Q: What does DFT (PBE) give for a neutral Si vacancy (site 2 of 2) in GeSi3O8 [Cmmm] (24-atom cell)?
A: The average outward movement of the atoms coordinating the defect site is 0.114 Å and the largest displacement of a host atom is 0.135 Å.

Task: estimate the optB86b-vdW result for O replacing C in Na$_5$C$_3$N$_6$ [Im$\bar{3}$m, #229] (1 in 6) (remark: doubtful).
Answer: density of states N(E) averaged over approximately E$_F$ ± 0.4 eV 0.333 states/eV per atom

Task: estimate the MACE-MPA-0 (machine-learned potential) result for a (100)-oriented surface of alpha-PbO2-type GeO$_2$ [Pbcn, #60] (4.4 Å film).
Answer: γ$_{surf}$ 1.18 J m-2

Q: What does DFT (PBEsol) give for PbCs$_2$GeIBr$_5$ [I4mm, #107]?
A: The ρ is 4.724 g/cc, the ⟨d$_{NN}$⟩ is 3.015 Å, the lattice constant a is 8.018 Å, the c lattice constant is 11.72 Å, the avg. distance from I to its 2 NNs is 3.019 Å and the avg. distance from Br to its 2 NNs is 2.838 Å.

Task: estimate the PET-OMAD-S (machine-learned potential) result for a (001)-oriented surface of W$_2$V [Fmmm, #69] (6.5 Å film).
Answer: γ$_{surf}$ 3.33 J m-2

Task: estimate the PET-OMAD-S (machine-learned potential) result for a (11$\bar{2}$0)-oriented surface of SnPb$_4$SeTe$_4$ [R3m, #160] (6.8 Å film).
Answer: γ$_{surf}$ 0.48 J m-2

Q: What does PBE+D3 give for Ga replacing Sn in beta-Sn$_3$N$_4$ (1 in 12) (remark: doubtful)?
A: The total spin magnetic moment of the cell is 0.000 μB and the largest single-site spin moment (m$_{max}$) is 0.000 μB.

Q: What does r2SCAN+rVV10 give for LiBiO3 [R-3]?
A: The electron band mass is 0.38 mₑ.

Task: estimate the DFT (PBEsol) result for a (100)-oriented surface of Ti$_5$ZrN$_6$ [C2/m, #12] (12.8 Å film).
Answer: density of states N(E) averaged over approximately E$_F$ ± 0.2 eV 0.418 states/eV per atom

Q: What does DFT-LDA give for a (001)-oriented surface of FeAgAs [P4/nmm, #129] (18.3 Å film) (remark: doubtful)?
A: The electron work function is 3.93 eV.

Task: estimate the MACE-MPA-0 (machine-learned potential) result for Sb substituting for Si (site 2 of 2) in Si4Ge3C [R3m] (under +3% of biaxial strain in the (111) plane, 1 in 16).
Answer: substitution energy E$_{sub}$ 0.13 eV

Q: What does DFT (PBE) give for WP$_2$ [Cmc2$_1$, #36]?
A: The lattice constant a is 3.188 Å, the b lattice parameter is 11.22 Å, the c lattice constant is 5.009 Å, the ρ is 9.112 g/cc, the ⟨d$_{NN}$⟩ is 2.282 Å and the smallest interatomic separation is 2.175 Å.
In experiments on it, a = 3.168, b = 11.165, c = 4.975 Å (295 K, X-ray diffraction, on the paper's own axes) and the density is 9.17 g/cm³ (MoP2 type).

Task: estimate the PET-OMat-S+D3(BJ) (machine-learned potential) result for Pb replacing Bi in BiSbS$_2$I$_2$ [Pmc2$_1$, #26] (1 in 4).
Answer: substitution energy E$_{sub}$ 0.02 eV

Q: What does PBE+D3(BJ) give for a (010)-oriented surface of ordered AlP$_{0.75}$As$_{0.25}$ [Cm, #8] (9.8 Å film)?
A: The electron affinity χ is 4.52 eV.

Task: estimate the DFT (PBEsol) result for a neutral O vacancy defect (site 2 of 4) in NbTa$_2$K$_3$O$_9$ [P4/mmm, #123] (30-atom cell) (remark: doubtful: the moment doesn't fit the electron count, so bands are partly filled on this k-mesh).
Answer: total spin magnetic moment of the cell 0.860 μB and largest single-site spin moment (m$_{max}$) 0.109 μB

Task: estimate the DFT (PBE) result for the (11-20) surface of HgZnBiBr [P3m1] (4.7 Å film).
Answer: ⟨d$_{NN}$⟩ 2.674 Å, vertical distance between the film's topmost and bottommost nuclei 3.392 Å and smallest interatomic separation 2.655 Å

Task: estimate the rev-vdW-DF2 result for neutral Se on the Bi site (site 6 of 6) in Bi$_3$TeSe$_2$ [P3m1, #156] (36-atom cell, from the pure elements).
Answer: formation energy 1.76 eV

Task: estimate the DFT (r2SCAN) result for Rb replacing Ag in CrAgSe$_2$ [R3m, #160] (1 in 7).
Answer: total spin magnetic moment of the cell 21 μB and largest single-site spin moment (m$_{max}$) 3.219 μB

Q: What does PET-MAD-S 1.6 (machine-learned potential) give for a (100)-oriented surface of GeSc$_2$Te$_4$ [I$\bar{4}$m2, #119] (5.8 Å film)?
A: The γ$_{surf}$ is 0.19 J m-2.

Q: What does PET-OMAD-S+D3(BJ) (machine-learned potential) give for a 2D sheet of PtS$_2$ [P$\bar{3}$m1, #164] (3 layers)?
A: The cleavage energy is 0.97 J m-2.

Q: What does DFT (PBEsol) give for NbTiB$_4$ [P6/mmm, #191]?
A: The density of states N(E) averaged over approximately E$_F$ ± 0.4 eV is 0.248 states/eV per atom.

Task: estimate the MACE-MPA-0 (machine-learned potential) result for a neutral Si vacancy defect in NiSi [Pmmn, #59] (32-atom cell, Ni-rich) (remark: doubtful: it relaxed to a cell whose proportions differ from the given one's by over 8%).
Answer: formation energy 0.44 eV

Task: estimate the DFT-LDA result for GeCSi$_{10}$ [Cm, #8] (remark: doubtful: the gap is so narrow that the bands may be inverted).
Answer: directional harmonic mean hole mass ⟨1/m$_h$*⟩⁻¹ 0.249 mₑ

Q: What does PBE+rVV10L give for Pb replacing Sc (site 2 of 2) in Sc$_4$YN$_5$ [Immm, #71] (1 in 12)?
A: The total spin magnetic moment of the cell is 0.957 μB and the largest single-site spin moment (m$_{max}$) is 0.201 μB.